First-principles data

Compound & Symmetry & System & lab value & Method & Remark & Result \\
\hline
HfZr₃O₈ & I4̄2m & +1.6% (110) biaxial strain & - & DFT (PBE) & - & strain normal to the (110) plane -1.348 % \\
Hf3SnO8 & Fmm2 & - & - & DFT (PBEsol) & - & volume 11.0 Å³ per atom \\
HfZrN₂ & P4/mmm & - & - & DFT (PBE) & - & volume 11.8 Å³ per atom \\
ZrSiC2 & P3m1 & P3m1 order with 12% unlike pairs & - & PET-OMAD-S (machine-learned potential) & - & energy relative to the P63mc order -71.67 meV/atom \\
TiSi₃O₈ & P3m1 & +4.5% (101̄0) biaxial strain & - & SevenNet-l3i5 (machine-learned potential) & - & volume 19.8 Å³ per atom \\
Cu2Al2SSe3 & C2 & on the lattice of Cu2Ga2SSe3 & - & HSE06 hybrid DFT & - & computed smallest direct gap 2.192 eV \\
TaNb₄N₅ & P6̄m2 & +2.4% (112̄0) biaxial strain & - & r2SCAN meta-GGA & - & density of states within about 0.2 eV of the Fermi level 0.054 states/eV per atom; mean in-plane stress, positive in tension 17.10 GPa \\
hexagonal Y₂O₂S & - & - & - & DFT (PBEsol) & - & mean electron mass 0.65 electron masses \\
Hg2SnF6 & P-31m & - & - & r2SCAN meta-GGA & - & elastic Debye temperature 170.8 K \\
RhSn & P6₃/mmc & - & - & optB88-vdW & - & density of states at the Fermi level 0.358 states/eV per atom; mean Fermi velocity 7.969 10⁵ m/s \\
CdZnGa₄O₈ & F4̄3m & - & - & DFT (PBE) & doubtful: it includes the strain energy of another functional's geometry & energy of formation -1.66 eV per atom \\
Tl₂MnO₂F & C2/m & - & - & PBE+U & - & net moment 0.00 μB per atom \\
w-BN & P63mc & -2.4% uniaxial strain along [11-20] & unstrained BN (F-43m): volume 5.91 Å³/atom (diffraction) & GFN1-xTB (tight binding) & - & volume 5.8 Å³ per atom \\
WO3 & P4/nmm & -1.5% biaxial strain in the (100) plane & unstrained WO3 (phase not stated): band gap 2.7 eV (indirect, approximate) & r2SCAN meta-GGA & - & computed band gap 0.93 eV \\
InAl₂Sb₃ & P3m1 & under uniaxial strain of +1.5% in the [11̄00] direction & - & DFT (PBEsol) & - & computed smallest direct gap 0.427 eV \\
Sm₂Fe₂In & P4/mbm & - & - & DFT (PBE) & - & lattice constant a 7.253 Å; lattice constant c 4.145 Å \\
2H-WSe₂ & - & -1.5% (0001) biaxial strain & unstrained WSe2 (2H hexagonal, P63/mmc): a = 3.282, c = 12.96 Å (quoted from earlier work); unstrained WSe2 (P63/mmc): density 9.32 g/cm³ & PBE+D3(BJ) & - & lattice constant a 3.232 Å; lattice constant c 12.87 Å; density 9.755 g/cm³; mean distance to the nearest neighbour 2.528 Å; shortest distance from Se to its first shell of neighbours 2.528 Å; longest distance from Se to its first shell of neighbours 2.528 Å \\
HfTi₃Ge₂Si₆ & P2 & 6 GPa & - & DFT (PBE) & - & lattice constant a 4.856 Å; lattice constant b 8.320 Å; lattice constant c 4.961 Å; density 6.038 g/cm³; mean distance to the nearest neighbour 2.565 Å; shortest distance from Si to its first shell of neighbours 2.547 Å \\
Pd₂GeSi & Cm & - & - & DFT-LDA & - & density of states within about 0.4 eV of the Fermi level 0.261 states/eV per atom \\
B1 PbS & - & under uniaxial strain of +3.6% in the [111] direction & unstrained PbS (Fm-3m): volume 25.86 Å³/atom (120 K, diffraction) & PET-MAD-S 1.6 (machine-learned potential) & - & volume 27.0 Å³ per atom \\
Al4PAs3 & Cm & Cm order with 46% unlike pairs & - & PET-OMAD-S (machine-learned potential) & - & energy relative to the Cm order with 42% unlike pairs -0.440 meV/atom \\
NbW₂CN₂ & P6̄m2 & - & - & PET-OMAD-S (machine-learned potential) & - & shear modulus (Hill average) 203.7 GPa; Young's modulus (Hill average) 511.3 GPa; elastic constant C11 584.1 GPa; elastic constant C12 207.8 GPa; elastic constant C13 211.8 GPa; elastic constant C33 708.4 GPa \\
Na2CaZnF6 & P4/mmm & - & - & HSE06@PBE & - & computed band gap 6.36 eV \\
BeTe₃ & P4̄2₁m & - & - & DFT (PBEsol) & - & computed band gap 0.29 eV \\
MgYAuSn & F4̄3m & - & - & PET-OMat-S (machine-learned potential) & without LO-TO splitting & top optical phonon 180 cm⁻¹ \\
PtNi₃GeSi₃ & Pm & - & - & DFT (PBE) & - & density of states within about 0.2 eV of the Fermi level 0.332 states/eV per atom; shear modulus (Hill average) 71.14 GPa; Young's modulus (Hill average) 185.6 GPa \\
ScBi₂FeO₆ & R3 & +2% (0001) biaxial strain & - & DFT (PBE) & - & computed band gap 1.06 eV \\
NaMgAs & P4/nmm & -0.5% uniaxial strain along [100] & - & r2SCAN meta-GGA & - & lowest optical phonon at the zone centre (negative if imaginary) 81.89 cm⁻¹; mean electronic relative permittivity 6.656; long-wavelength refractive index (mean over directions) 2.580 \\
CSi₇ & R3 & - & - & DFT-LDA & doubtful & density of states within about 0.2 eV of the Fermi level 0.131 states/eV per atom \\
FeNiB & Amm2 & under uniaxial strain of +0.5% in the [001] direction & - & DFT (PBE) & - & lattice constant a 4.215 Å; lattice constant b 7.090 Å; lattice constant c 7.162 Å; density 7.780 g/cm³; mean distance to the nearest neighbour 2.129 Å; shortest distance from Fe to its first shell of neighbours 2.150 Å \\
NbZr₂TiO₈ & I4̄ & - & - & DFT (PBE) & doubtful & density of states within about 0.4 eV of the Fermi level 0.374 states/eV per atom \\
layered perovskite Sr₂MoO₄ & I4/mmm & [001], [100] shear strain component = +2.25% & - & PET-OMat-S (machine-learned potential) & - & energy relative to the unstrained cell 1.337 meV/atom; shear stress 1.269 GPa \\